Computed values

Tb₂BiO₂ in No. 139, +3% (100) biaxial strain by WC → net moment 2.37 μB/atom
Fe₂PtNi₉ in No. 123 by GGA-PBEsol → net moment 0.93 μB/atom
BaYMn₂O₅ in No. 123 by LDA (VWN) (remark: not the ground state) → net moment 0.82 μB/atom; vs expt.: BaYMn2O5 (P4/nmm): saturation moment per atom = 0.1056 μB (powder, magnetization)
CdNi₂O₄ in No. 141 by GGA-PBEsol → net moment 0.28 μB/atom
MnCu₅ in No. 10, uniaxially strained by +0.75% along [001] by GGA-PBE → net moment 0.60 μB/atom
NbZr₂Mo₃N₆ in No. 156 by rVV10 (remark: doubtful) → net moment 0.05 μB/atom
Fe₂PtNi in No. 47 by GGA-PBEsol → net moment 1.62 μB/atom
Fe2CoNiB2 in Fmm2 by r²SCAN → net moment 0.99 μB/atom
CrTiMoN₃ in No. 156, lattice parameters set to CrTiZrN₃ values by DFT-LDA → net moment 0.44 μB/atom
CoFe in No. 65, uniaxially strained by +4.5% along [100], zero transverse strain by GGA-PBEsol → net moment 2.20 μB/atom; vs expt.: unstrained CoFe (phase not stated): saturation moment per atom = 2.4 μB (293 K)
Hf₄CrN₅ in No. 87, -2% (001) biaxial strain by GGA-PBEsol → net moment 0.18 μB/atom
FePtCoNi in Pmmm by r²SCAN → net moment 1.50 μB/atom; vs expt.: Fe0.25Co0.25Ni0.25Pt0.25 (alloy, Fm-3m): saturation moment per atom = 1.464 μB (magnetization isotherm at 50 K)
Sr₂Mn₂O₅ in No. 55, magnetic ordering: ferromagnetic by PBEsol+U → net moment 0.89 μB/atom
Hf2TaTiO8 in Pmm2 by WC → net moment 0.08 μB/atom
LaMnRuSi₂ in No. 119, uniaxially strained by +1.5% along [100] by GGA-PBEsol → net moment 0.50 μB/atom
goethite (HFeO₂), +1% (010) biaxial strain by PBEsol+U → net moment 0.00 μB/atom